Computed values

Formula  Space group  Case  Method  Remark  Result  measured
RbLiTa2O6  Amm2  -3% biaxial strain in the (001) plane  HSE06@PBE  -  theoretical lowest direct band-gap energy E_dir 5.078 eV  -
Al7Sn  P4/mmm  -  DFT-r2SCAN  -  mean atomic volume 17.4 Å³ per atom  -
TiPb2NbO6  Pmm2  -  MACE-MPA-0 (machine-learned potential)  -  enthalpy of formation -2.27 eV atom⁻¹  -
ZrMoSi  P-62m  on the lattice of ZrRuSi  DFT-r2SCAN  -  average DOS within approximately ±0.2 eV of the Fermi level 0.964 states/eV per atom  -
AgLaSeTe  R3m  -  DFT (LDA)  doubtful: it includes the strain energy of another functional's geometry  enthalpy of formation -1.03 eV atom⁻¹  -
MgSnSeTe  P4/mmm  -  PET-MAD-S 1.6 (machine-learned potential)  -  K_0 49 GPa  -
Mo2S3Se  P-3m1  P-3m1 order with 5% unlike pairs  r2SCAN+rVV10  doubtful: it includes the strain energy of another functional's geometry  enthalpy of formation -0.97 eV atom⁻¹  -
FeMn3P4  Pm  -  RPBE  -  average DOS within approximately ±0.2 eV of the Fermi level 0.581 states/eV per atom; spin polarisation near the Fermi level -54.09 %; maximum local spin moment 1.610 Bohr magnetons  -
AlCdNi6C2  P4/mmm  -  MACE-MPA-0 (machine-learned potential)  -  Voigt–Reuss–Hill shear modulus 62.72 GPa; aggregate Young's modulus Y (VRH) 168.5 GPa; elastic stiffness constant C11 300.1 GPa; elastic stiffness constant C12 117.6 GPa; elastic stiffness constant C13 125.0 GPa; elastic stiffness constant C33 279.1 GPa  -
Co3NiSb3As5  Pm  -  DFT-PBEsol  -  average DOS within approximately ±0.4 eV of the Fermi level 0.404 states/eV per atom  -
Ni3RuGe3Si  Pm  biaxial ε_∥ = +2.4%, (001) plane  r2SCAN+rVV10  -  average DOS within approximately ±0.2 eV of the Fermi level 0.284 states/eV per atom  -
Sn2F3I  Cmcm  +0.5% uniaxial strain along [100]  DFT (LDA)  -  mean atomic volume 20.8 Å³ per atom  unstrained Sn2F3I (Cmcm): volume = 22.97 Å³/atom (diffraction)
B2NP  P-6m2  -  PBE+rVV10L  -  enthalpy of formation 0.14 eV atom⁻¹  -
GaSe  -  sheet, +0.75% biaxial strain in its plane  DFT-PBEsol  -  ionisation energy 5.81 eV  -
cubic perovskite barium zirconate  -  biaxial ε_∥ = -1%, (111) plane  GLLB-SC  -  theoretical energy band gap 6.09 eV  unstrained BaZrO3 (cubic perovskite, Pm-3m): band gap = 4.8 eV (powder, UV-visible spectroscopy)
lead hafnate  I4/m  -  DFT-PBE  -  conduction-band effective mass 0.40 mₑ  -
Ag2AuSn  P3m1  +0.5% biaxial strain in the (0001) plane  DFT-PBEsol  -  mean atomic volume 18.9 Å³ per atom  -
AlGaIn2Se6  P-6m2  -  MACE-MPA-0 (machine-learned potential)  -  mean atomic volume 25.3 Å³ per atom  -
BiCuSbCl  P3m1  pressure: 2 GPa  DFT (LDA)  -  theoretical lowest direct band-gap energy E_dir 0.655 eV  -
GeSi2  P-3m1  +2% biaxial strain in the (0001) plane, other dimensions held  DFT-r2SCAN  -  minimum optical phonon frequency ω_min at the Γ point (imaginary modes negative) 78.86 cm⁻¹  -
Rb3Cl2I  P-6m2  lattice fixed to that of K3Cl2I  DFT-r2SCAN  -  theoretical lowest direct band-gap energy E_dir 4.349 eV  -
Mo2SSe3  P3m1  biaxial ε_∥ = -1.5%, (0001) plane  PBE+D3(BJ)  -  static dielectric constant κ 14.4  -
K3CoF6  Fm-3m  +1.5% biaxial strain in the (001) plane  DFT-PBE  -  magnetization M 0.40 μ_B/atom  -
delta-YH2  Fm-3m  -  DFT-PBEsol  -  minimum optical phonon frequency ω_min at the Γ point (imaginary modes negative) 947.5 cm⁻¹  -